First-principles data

Compound & Symmetry & System & Functional & Result & lab value \\
\hline
NaDyO$_2$ & C2/c & - & r²SCAN+rVV10 & E$_f$ -3.13 eV atom⁻¹ & - \\
tetragonal Pt$_3$Al & P4/mbm & - & DFT (r2SCAN) & crystal density 17.25 g/cm³; decomposition energy (negative if stable) -37 meV atom⁻¹; cohesion energy 5.88 eV atom⁻¹; electronic DOS g(E$_F$) 0.51 per eV per atom & Pt3Al (phase not stated): density = 17.453 g/cm³ (X-ray) \\
BaPd$_3$O$_4$ & Pm$\bar{3}$n & - & DFT (r2SCAN) & crystal density 8.11 g/cm³; decomposition energy (negative if stable) 46 meV atom⁻¹; cohesion energy 4.37 eV atom⁻¹ & - \\
In$_3$AsTe$_3$ & I$\bar{4}$3m & - & r²SCAN+rVV10 & shear modulus 17 GPa; tensile modulus 45 GPa & - \\
MnAl & Pmma & (011) surface & DFT (r2SCAN) & E$_{surf}$ 1.68 J/m² & - \\
ThTeSe & Pnma & - & r²SCAN+rVV10 & volume 28.0 Å^3/atom & - \\
Ag$_7$AuP$_8$N$_{16}$ & P$\bar{4}$ & - & r²SCANh & magnetic moment 0.00 Bohr magnetons per atom & - \\
CoRuSiP & Pmn2$_1$ & - & DFT (r2SCAN) & magnetic moment 0.00 Bohr magnetons per atom & - \\
Bi2Ti4O11 & C2/c & - & r²SCAN+rVV10 & volume 12.1 Å^3/atom & volume = 12.20 Å³/atom (diffraction) \\
Na$_5$WSbSe$_2$S$_6$ & I$\bar{4}$ & - & hybrid DFT (HSE06) & theoretical band gap 2.52 eV & - \\
Rb$_2$MnGaN$_4$ & P2/c & - & DFT (r2SCAN) & volume 18.8 Å^3/atom & - \\
Pb$_{15}$GdAsS$_{15}$ & R$\bar{3}$m & - & r²SCAN+rVV10 & volume 26.2 Å^3/atom & - \\
CaMg$_2$AsP & P3m1 & - & hybrid DFT (HSE06) & theoretical minimum direct band gap 2.82 eV & - \\
KAg & Pm$\bar{3}$m & - & r²SCAN+rVV10 & crystal density 3.85 g/cm³; cohesion energy 1.85 eV atom⁻¹; electronic DOS g(E$_F$) 0.159 per eV per atom & - \\
Mg$_2$ZnO$_3$ & Pnma & ion: Mn2+, site: Mg & r²SCAN+U, scaled to measurement & Mn²⁺ luminescence energy from r2SCAN+U 1.70 eV & - \\
W2NiP4 & R-3m & - & DFT (r2SCAN) & crystal density 8.79 g/cm³; decomposition energy (negative if stable) 20 meV atom⁻¹; cohesion energy 5.33 eV atom⁻¹; electronic DOS g(E$_F$) 0.25 per eV per atom & - \\